Computed values

| crystal | symmetry | case | lab value | theory | remark | result |
|---|---|---|---|---|---|---|
| SrAl2SnO6 | P4/mmm | - | - | mBEEF | - | near-Fermi-level density of states (DOS, window half-width ≈ 0.2 eV) 0.151 states/eV per atom |
| Zr3Ni4Ge4 | Immm | +3% shear strain between [100] and [010] | - | SCAN+rVV10 | - | near-Fermi-level density of states (DOS, window half-width ≈ 0.4 eV) 0.403 states/eV per atom |
| ZnO | P3m1 | - | ZnO (phase not stated): band gap 3.4 eV (intrinsic, undoped) | HSE | - | calculated band gap E_g 2.45 eV |
| MgZnO2 | C2/m | +1.5% biaxial strain in the (001) plane | - | r²SCAN | - | longest Zn bond length in the first coordination shell 2.173 Å; out-of-plane strain ε_⊥ for the (001) orientation -0.898 % |
| Cs2TlI3 | Immm | - | - | LDA | doubtful: it includes the strain energy of another functional's geometry | ΔH_f -1.42 eV atom⁻¹ |
| MnFeCo2Pt6 | P21/m | - | - | GGA-PBEsol | not the ground state | mean atomic volume 13.8 Å3/atom |
| Ag2HgSiSeTe3 | Cm | - | - | r²SCAN | - | ΔH_f -0.18 eV atom⁻¹ |
| VFeIrNi | Pmmm | +1% biaxial strain in the (001) plane | - | MACE-MPA-0 (machine-learned potential) | - | mean atomic volume 12.6 Å3/atom |
| Pd2AlGe | P21/c | - | - | GGA-PBEsol | - | K_0 141 GPa |
| ZnInGaSnN4 | Aem2 | Cm ordering, 100% unlike pairs | - | OFR2 | doubtful: it includes the strain energy of another functional's geometry | configurational energy (Pm ordering taken as zero) -39.59 meV/atom |
| CoNiFe6 | Cmmm | strained +2.25% in shear between [010] and [100] | - | HSE | - | near-Fermi-level density of states (DOS, window half-width ≈ 0.2 eV) 0.427 states/eV per atom; spin polarization near E_F -47.76 %; maximum local spin moment 3.115 μ_B; strain-induced change in total energy 1.594 meV/atom; τ 1.645 GPa |
| Co5Ni3 | Cmmm | - | - | PET-OMat-S (machine-learned potential) | without LO-TO splitting | highest-frequency Γ mode without LO–TO splitting 257 cm-1 |
| InTa3Bi5 | P6/mmm | (10-10)-plane biaxial strain: -3% | - | HSE | doubtful: the k-mesh, or the interpolation on it, may be too coarse | near-Fermi-level density of states (DOS, window half-width ≈ 0.2 eV) 0.457 states/eV per atom |
| Pb2MnWO6 | C2/m | moments aligned ↑↑↓ | - | HSE | - | total magnetic moment per atom 0.17 μ_B/atom |
| ordered In0.125Al0.875As0.875P0.125 | Cm | under 2 GPa | - | HSE | - | calculated minimum direct energy gap 2.076 eV |
| Ce5P4S | Immm | - | - | PBEsol+U | - | near-Fermi-level density of states (DOS, window half-width ≈ 0.2 eV) 2.460 states/eV per atom; spin polarization near E_F 40.64 %; maximum local spin moment 0.408 μ_B |
| ZnN6 | C2 | -3% biaxial (001) strain at constant perpendicular cell length | - | HSE | - | ⟨d_NN⟩ 1.279 Å; shortest N–neighbor distance in the first coordination shell 1.133 Å; longest N bond length in the first coordination shell 1.216 Å |
| zinc-blende CdSe | - | +0.75% strain applied along the [111] axis | unstrained CdSe (sphalerite, F-43m): band gap 1.7 eV (300 K, direct) | HSE | - | calculated band gap E_g 1.47 eV |
| NaTaI6 | C2/m | (010)-plane biaxial strain: +1% | - | HSE06+D3 | - | calculated band gap E_g 1.77 eV |
| Ni8Sb2P | C2/m | - | - | GGA-PBEsol | doubtful: it relaxed to a cell whose proportions differ from the given one's by over 8% | elastic Debye temperature θ_D 367.6 K |
| BeCd6Te7 | R3 | - | - | HSEsol | - | calculated band gap E_g 1.81 eV |
| NbPt2 | Immm | - | - | HSE | - | calculated band gap E_g 0.00 eV |
| CdAl2GeO6 | P-3m1 | - | - | PBEsol+D3 | doubtful: it includes the strain energy of another functional's geometry | ΔH_f -2.09 eV atom⁻¹ |
| RbPbRhF6 | F-43m | at 2 GPa | - | WC | - | electron effective mass m* 0.70 m_e |
| KRuO3 | P21/c | - | - | r²SCAN | - | mean atomic volume 19.2 Å3/atom |
| ordered Al0.25Ga0.75N | Amm2 | - | - | LDA | - | electron effective mass m* 0.23 m_e |
| W2MoGe2Si4 | Fmm2 | - | - | BLYP | doubtful: it includes the strain energy of another functional's geometry | ΔH_f 0.15 eV atom⁻¹ |
| Mn2CoInN | P4/mmm | +2% biaxial (001) strain at constant perpendicular cell length | - | GGA-PBEsol | - | total magnetic moment per atom 0.75 μ_B/atom |
| ordered Cs1.5Rb1.5Bi | P3m1 | - | - | PET-OMAD-S (machine-learned potential) | - | stiffness matrix element C44 4.98 GPa; isotropic Poisson ratio (VRH) 0.233; aggregate compressional wave velocity V_P 2.015 km s⁻¹; speed of sound (shear waves, polycrystal) 1.189 km s⁻¹; elastic Debye temperature θ_D 104.7 K |
| NbS2H | R3m | - | - | r2SCAN+D3(BJ) | - | K_0 60 GPa |
| CsPbI3 | Cmcm | - | CsPbI3 (Pnma): volume 47.46 Å³/atom (295 K, diffraction) | GGA-PBEsol | - | mean atomic volume 44.4 Å3/atom |
| La2CoPtGa4Al8 | I4/mmm | - | - | GGA-PBEsol | - | K_0 99 GPa |